Ag1 Sn2 (space group #225), biaxially strained by -0.8% in the (111) plane by MS-B86bl (remark: doubtful) → density of states N(E) averaged over approximately E_F ± 0.2 eV 0.498 states/eV per atom, mean Fermi velocity ⟨v_F⟩ 10.46 10⁵ m/s
D022 VPd3, +2% (001) biaxial strain, out-of-plane dimension fixed by r²SCAN → density of states N(E) averaged over approximately E_F ± 0.2 eV 0.929 states/eV per atom, mean Fermi velocity ⟨v_F⟩ 3.096 10⁵ m/s, spin polarization near E_F 35.91 %, largest single-site spin moment (m_max) 1.850 μ_B, E_strained − E_unstrained 11.84 meV/atom, mean biaxial stress (tension positive) 6.055 GPa
L12 ZnPt3, lattice parameters set to CoPt3 values by GGA-PBEsol (remark: doubtful) → density of states N(E) averaged over approximately E_F ± 0.2 eV 0.837 states/eV per atom, mean Fermi velocity ⟨v_F⟩ 4.322 10⁵ m/s
Ge2 N2 O1 (space group #36), +1% uniaxial strain parallel to [010] by LDA → cell volume per atom 14 Å^3/atom [experiment: unstrained Ge2 N2 O1 (Cmc21): volume = 13.68 Å³/atom (diffraction)]
Al3 Mo1 Y4 (space group #139) by r²SCAN → ρ 4.772 g/cm^3, average nearest-neighbor distance 3.082 angstrom, unit-cell parameter a 5.082 angstrom, lattice parameter c 14.35 angstrom, mean distance between the yttrium site and the 14 closest atoms 3.317 angstrom
Ba1 Cu2 Mg2 (space group #139), ε = +1.5% along [001], all other strain components zero by PET-OMat-S (machine-learned potential) → frequency of the lowest Γ-point optical mode (negative values denote imaginary frequencies) 88.93 cm⁻¹
Ca1 Ir1 Rh3 Y1 (space group #160), +3.6% shear deformation between [0001] and [1-100] by CHGNet 0.3.0 (machine-learned potential) → frequency of the lowest Γ-point optical mode (negative values denote imaginary frequencies) 60.48 cm⁻¹
KZrF5 (space group Immm), -1% biaxial strain in the (001) plane by r²SCAN → cell volume per atom 20 Å^3/atom [experiment: unstrained KZrF5 (P-1): volume = 13.64 Å³/atom (293 K, diffraction)]
zirconium disilicide (ZrSi2) (space group #65) by LDA (VWN) (remark: doubtful: it includes the strain energy of another functional's geometry) → relative energy E_rel (reference: Cmcm structure) 103.6 meV/atom
As1 Au1 La1 (space group #194) by HSE → cell volume per atom 24 Å^3/atom
Ga1 Mg6 Zn1 (space group #139) by LAK → density of states N(E) averaged over approximately E_F ± 0.2 eV 0.339 states/eV per atom
Al1 Ga1 In2 P4 (space group #115) by GGA-PBEsol → cell volume per atom 23 Å^3/atom
Hg4 S1 Se2 Te1 (space group #160), lattice parameters set to Cd4SSe2Te values by GGA-PBEsol → frequency of the lowest Γ-point optical mode (negative values denote imaginary frequencies) 14.45 cm⁻¹
Ge1 Si7 Ta1 W3 (space group #99) by GGA-PBEsol → C33 502.4 GPa, C44 204.6 GPa, Poisson's ratio (Hill) 0.174, aggregate compressional wave velocity V_P 6.746 km s⁻¹, polycrystalline shear wave velocity 4.238 km s⁻¹, Debye characteristic temperature from elastic data 579.5 K
Mg2Zn3Se5 (space group R3m), on the lattice of Mg2Zn3S5 by r²SCAN (remark: without LO-TO splitting) → top zone-centre optical mode 398 cm⁻¹
Cu1 H3 Ni1 (space group #221) by PET-OMat-S (machine-learned potential) → aggregate compressional wave velocity V_P 5.579 km s⁻¹, polycrystalline shear wave velocity 2.663 km s⁻¹, Debye characteristic temperature from elastic data 475.2 K
As1 Mg2 Ni3 (space group #166) by r²SCAN → density of states N(E) averaged over approximately E_F ± 0.2 eV 0.514 states/eV per atom
In1 Lu1 Sc1 Zn1 (space group #139), biaxially strained by -1.5% in the (110) plane by PET-MAD-S 1.6 (machine-learned potential) → frequency of the lowest Γ-point optical mode (negative values denote imaginary frequencies) 66.81 cm⁻¹
La4CoIr3Ge4 (space group I-42m) by GGA-PBEsol → compression modulus 75 GPa
Cd2Ag3 (space group Immm) by r²SCAN → unit-cell parameter a 2.984 angstrom, b lattice parameter 4.118 angstrom, lattice parameter c 14.98 angstrom, ρ 9.894 g/cm^3, average nearest-neighbor distance 2.938 angstrom, min. Cd–1NN distance 2.928 angstrom
Ca2 Mg1 O3 (space group #164) by SevenNet-0 (machine-learned potential) → compression modulus 118 GPa
hexagonal boron nitride, under an applied pressure of 4 GPa by MS-B86bl → theoretical lowest direct bandgap 4.833 eV [experiment: BN (hexagonal layered, P63/mmc): smallest direct gap = 6.36 eV (film, 300 K, photocurrent excitation spectroscopy)]
Ag3 Ga1 La1 (space group #8) by r2SCAN+SOC (remark: doubtful: it relaxed to a cell whose proportions differ from the given one's by over 8%) → cell volume per atom 22 Å^3/atom
Cd3 Hg1 S2 Se2 (space group #160) by vdW-DF3-opt1 → density of states N(E) averaged over approximately E_F ± 0.2 eV 0.373 states/eV per atom